Computed values

[PBEsol+D3] zincblende aluminum phosphide: calculated smallest direct gap = 3.473 eV; vs experiment: smallest direct gap 3.63 eV (zincblende, at zone centre, extrapolated to 0 K)
[DFT (LDA)] SnOS [P213], +1% uniaxial strain along [110]: energy relative to the unstrained cell = 0.230 meV/atom, uniaxial stress, positive in tension = 0.492 GPa
[DFT-PBEsol] Ga2In3P5 [Imm2]: volume = 23.1 Å³/atom
[MACE-MPA-0 (machine-learned potential)] manganese orthotellurate [R-3], +1% uniaxial strain along [11-20]: energy relative to the unstrained cell = 0.525 meV/atom, uniaxial stress, positive in tension = 1.327 GPa
[DFT-PBEsol] As2FeAlO6 [C2/m] (remark: doubtful): net magnetic moment = 0.24 μB/atom
[DFT-PBE] ErCoGe3 [Cmmm]: volume = 18.0 Å³/atom
[PBE+U] Li2LaV2O7 [I4/mmm]: volume = 10.9 Å³/atom
[DFT-r2SCAN] Zr3NbMo2N6 [Cm], +0.5% biaxial strain in the (010) plane: lattice constant a = 15.62 Å, lattice constant b = 3.097 Å, lattice constant c = 5.741 Å, density = 7.682 g/cm³, mean distance to the nearest neighbour = 2.205 Å, shortest distance from Mo to its first shell of neighbours = 2.209 Å
[DFT-PBE] Mg2SO [P4/mmm], -1% biaxial strain in the (001) plane: energy relative to the unstrained cell = 1.929 meV/atom, mean in-plane stress, positive in tension = -2.147 GPa
[PBE+D3(BJ)] LuLaTe6 [Amm2]: volume = 29.7 Å³/atom
[HSE06@PBE] rock-salt NaCl [Fm-3m], at 1 GPa: calculated band gap = 6.66 eV; vs experiment: NaCl (Fm-3m) at ambient pressure: band gap 8.5 eV
[TPSS] W7Mo [P-4m2], +3% uniaxial strain along [110], other dimensions held: density of states within about 0.2 eV of the Fermi level = 0.354 states/eV per atom
[DFT-HSE06] LaTaO4 [P2/c]: calculated smallest direct gap = 5.773 eV
[EAM (force field)] FeCoNi2 [Pmma], -0.8% biaxial strain in the (001) plane: energy relative to the unstrained cell = 1.313 meV/atom, mean in-plane stress, positive in tension = -2.502 GPa
[MACE-MPA-0+D3(BJ) (machine-learned potential)] Mg3Zn5O8 [P3m1], +2% biaxial strain in the (11-20) plane: volume = 12.3 Å³/atom
[RPBE] rocksalt scandium nitride, +1% uniaxial strain along [001] (remark: doubtful: the gap is so narrow that the bands may be crossed or inverted): calculated smallest direct gap = 0.974 eV; vs experiment: unstrained ScN (rock-salt, Fm-3m): smallest direct gap 2.1 eV
[DFT-PBE] KMnP2S7 [C2]: net magnetic moment = 0.36 μB/atom
[MACE-MPA-0 (machine-learned potential)] BiPb2TaO6 [Pmm2] (remark: without LO-TO splitting): highest zone-center phonon frequency = 791 cm-1
[PET-OMat-S (machine-learned potential)] Zr2Nb3C2N3 [R3m], -1% biaxial strain in the (11-20) plane: volume = 11.6 Å³/atom
[LDA (VWN)+SOC] titanium diselenide, freestanding sheet, -1% biaxial strain in its plane: calculated band gap = 0.00 eV
[DFT-PBE] NiCoO2 [R-3m] (remark: doubtful): density of states within about 0.2 eV of the Fermi level = 0.434 states/eV per atom
[MACE-MPA-0 (machine-learned potential)] AlB2-type HfB2 [P6/mmm], +0.8% biaxial strain in the (0001) plane: lowest optical phonon at the zone centre (negative if imaginary) = 363.5 cm⁻¹
[DFT-PBEsol] Cs2AgBiIBr5 [I4mm], at 2 GPa: mean electron effective mass = 0.26 m_e
[r2SCAN+rVV10] W2Mo2SSe7 [Pm], +4.5% biaxial strain in the (001) plane: hole mass (harmonic mean over directions) = 0.680 m_e